First-principles data

## thallium lead iodide (TlPbI3) (#221)
BLYP results
bulk modulus B0: 13 GPa

## ordered Sc0.5In0.5N (#31)
GGA-PBEsol results
bulk modulus B0: 141 GPa

## aluminum diboride (AlB2) (#191)
PET-OMAD-S (machine-learned potential) results
bulk modulus B0: 185 GPa
experimental value: bulk modulus = 170 GPa

## InSc2YN4 (#25)
PET-OMAD-S (machine-learned potential) results
bulk modulus B0: 180 GPa

## ordered AlP0.5As0.5 (#160)
PBE+D3(BJ) results
bulk modulus B0: 79 GPa

## In4PAs3 (Cmm2)
GFN1-xTB (tight binding) results
bulk modulus B0: 56 GPa

## NiCoHfSi2 (#131)
MACE-MPA-0 (machine-learned potential) results
bulk modulus B0: 175 GPa

## In5AlSbAs5 (#6)
MACE-MPA-0 (machine-learned potential) results
bulk modulus B0: 51 GPa

## GaIn7PSb7 (#8)
PET-OMat-S (machine-learned potential) results
bulk modulus B0: 39 GPa

## W2C (Pnnm)
GGA-PBEsol results
bulk modulus B0: 356 GPa

## nickel (Ni) (#225)
GGA-PBE results
bulk modulus B0: 192 GPa
experimental value: bulk modulus = 187.6 GPa (0 K)

## AlLi2Ti (#225)
GGA-PBEsol results
bulk modulus B0: 62 GPa

## VSTe (P-3m1)
LDA results
remark: doubtful
bulk modulus B0: 54 GPa

## LaBi (Fm-3m), on the lattice of LaSb
GGA-PBE results
bulk modulus B0: 60 GPa
experimental value: LaBi (rock salt (B1), Fm-3m): bulk modulus = 52 GPa (powder, high-pressure synchrotron XRD)

## BST50 (BaSrTi2O6) (#225)
GGA-PBEsol results
bulk modulus B0: 183 GPa

## Co3PtSi4 (#146)
MACE-MPA-0 (machine-learned potential) results
bulk modulus B0: 229 GPa